First-principles data

At the DFT-PBE level, ordered ZnSe0.5S0.5 in P-4m2, No. 115 (ε_biax = +1% in the (001) plane) shows a computed band gap of 1.7 eV. At the PBE0@PBE level, a two-dimensional crystal of WTe2 shows a computed band gap of 2.4 eV. At the HSE06@PBE level, anhydrite (CaSO4) in Cmcm (-2.4% biaxial strain in the (001) plane, other dimensions held) shows a computed band gap of 8.4 eV. In the lab, unstrained Be2KBO3F2 (R32) shows an optical gap of 8.43 eV (UV absorption edge). At the PBE0@PBE level, KBBF (Be2KBO3F2) (ε_biax = -1.5% in the (0001) plane) shows a computed band gap of 8.5 eV. At the DFT-PBE level, ordered Hf0.5Ti0.5N in Pmmn, No. 59 shows a computed band gap of 0.0 eV. At the DFT-PBEsol level, Zn6SSe3Te2 in P3m1 shows a computed band gap of 0.4 eV. At the PBEsol+U level, Cd2VAsO7 in C2/m (C2/m order with 100% unlike pairs) shows a computed band gap of 2.8 eV. In experiments on SrTe (Fm-3m), the smallest direct gap is 3.6 eV (optical spectroscopy). According to GW (G₀W₀@PBE), rocksalt SrTe in Fm-3m, No. 225 has a computed band gap of 2.7 eV. Experiment gives unstrained ZrLi2O3 (C2/c) a smallest direct gap of 5.5 eV (powder, UV-vis diffuse reflectance). At the DFT-PBEsol level, monoclinic ZrLi2O3 (ε_biax = +0.5% in the (001) plane) shows a computed band gap of 3.9 eV. According to HSE06@PBE, Mg2GeO2Se2 in Cm (-1.5% uniaxial strain along [010]) has a computed band gap of 1.6 eV. At the GW (G₀W₀@PBE) level, GeSi3 in Pm shows a computed band gap of 1.0 eV. According to PW91, Zr2CaBaO6 in Imm2, No. 44 has a computed band gap of 3.7 eV. According to PBE0, HfSO5 in Pnma, No. 62 has a computed band gap of 6.5 eV. At the DFT-PBEsol level, Zr5C2N3 in R-3m, No. 166 (ε_biax = -1.5% in the (0001) plane) shows a computed band gap of 0.0 eV. According to PBE+SOC, TiSSe in P3m1, No. 156 (at the lattice parameters of HfSSe) (remark: doubtful: the gap is so narrow that the bands may be crossed or inverted) has a computed band gap of 0.0 eV. At the DFT-PBE level, YSc2AlN4 in P1 (P1 order with 58% unlike pairs) shows a computed band gap of 0.4 eV. According to DFT-HSE06, HgCd2F6 in C2/m, No. 12 has a computed band gap of 4.1 eV. According to B3PW91, InAlAsSb in Pm (+0.75% uniaxial strain along [100]) (remark: doubtful: the run may have ended in a false, metastable or unconverged electronic or spin state) has a computed band gap of 0.3 eV. At the DFT-PBE level, Zn5Cd5S2Se8 in Cm, No. 8 shows a computed band gap of 0.6 eV. According to HSE06@PBE, Al2Ga2AsP3 in Fmm2, No. 42 (+1% [010] uniaxial strain) has a computed band gap of 2.1 eV. According to DFT-PBEsol, BiAgEu in P6_3/mmc, No. 194 (+3% biaxial (0001) strain at constant perpendicular cell length) has a computed band gap of 0.0 eV. As measured, Ga0.75In0.25Sb (alloy, F-43m) has a band gap of 0.5 eV (polycrystal, 300 K, electrical and optical). According to DFT-r2SCAN, InGa3Sb4 in I-42m (Fmm2 order) has a computed band gap of 0.2 eV. At the DFT-HSE06 level, TiZrPb2O6 in P4/mmm, No. 123 (initial structure: P4/mmm) shows a computed band gap of 2.9 eV. Experimentally, Se (trigonal) has a band gap of 1.8 eV (300 K, direct). At the HSE06+D3(BJ) level, Se in Pm-3m shows a computed band gap of 0.0 eV.